rhombohedral platinum scandium rhodium oxide Pt15Sc16RhO56 (#166) | r2SCAN | cell volume per atom: 10.9 Å³ per atom
β-Ti3Au, nonmagnetic calculation | r2SCAN | cell volume per atom: 16.4 Å³ per atom [measured: Ti3Au (Pm-3n): volume 16.54 Å³/atom (diffraction)]
monoclinic potassium thorium oxide K4ThO4 (#12) | r²SCAN+rVV10 | cell volume per atom: 20.4 Å³ per atom
Cd11In(CN2)12 (C2/m) | B3LYP | cell volume per atom: 13.9 Å³ per atom
trigonal magnesium gallium telluride Mg2Ga2Te5 (#164) | r²SCAN+rVV10 | cell volume per atom: 29.7 Å³ per atom
triclinic gadolinium copper oxide Gd3CuO6 (#2) | r2SCAN | cell volume per atom: 13.4 Å³ per atom
Cs2LiSbBr6 (Fm-3m) | r²SCAN+rVV10 | cell volume per atom: 33.2 Å³ per atom
Cd5SeS4 (Cmc21) | HSE06+D3 | cell volume per atom: 25.1 Å³ per atom
tetragonal calcium nickel germanide CaNiGe (#129) | r2SCAN | cell volume per atom: 19.1 Å³ per atom
orthorhombic strontium lead titanium oxide SrPbTi2O6 (#38) | r2SCAN | cell volume per atom: 12.4 Å³ per atom
monoclinic RbKMn2Ga4(PO4)6·4H2O (#5) | r²SCAN+U | cell volume per atom: 11.7 Å³ per atom
triclinic ordered CuGa0.5Al0.5Se0.5S1.5 (#1) | r2SCAN | cell volume per atom: 19.2 Å³ per atom
monoclinic HfSe2IBr (#5) | HSE06+D3 | cell volume per atom: 28.2 Å³ per atom
orthorhombic barium nickel fluoride BaNiF4 (#36) | HSE06 | cell volume per atom: 14.9 Å³ per atom [measured: volume 14.59 Å³/atom (296 K, diffraction)]
tetragonal K3Nb(O2)4 (#121) | r2SCAN | cell volume per atom: 15.0 Å³ per atom
orthorhombic CoSbS (#29), nonmagnetic calculation | r²SCAN+rVV10 | cell volume per atom: 16.4 Å³ per atom [measured: CoSbS (Pmn21): volume 17.15 Å³/atom (diffraction)]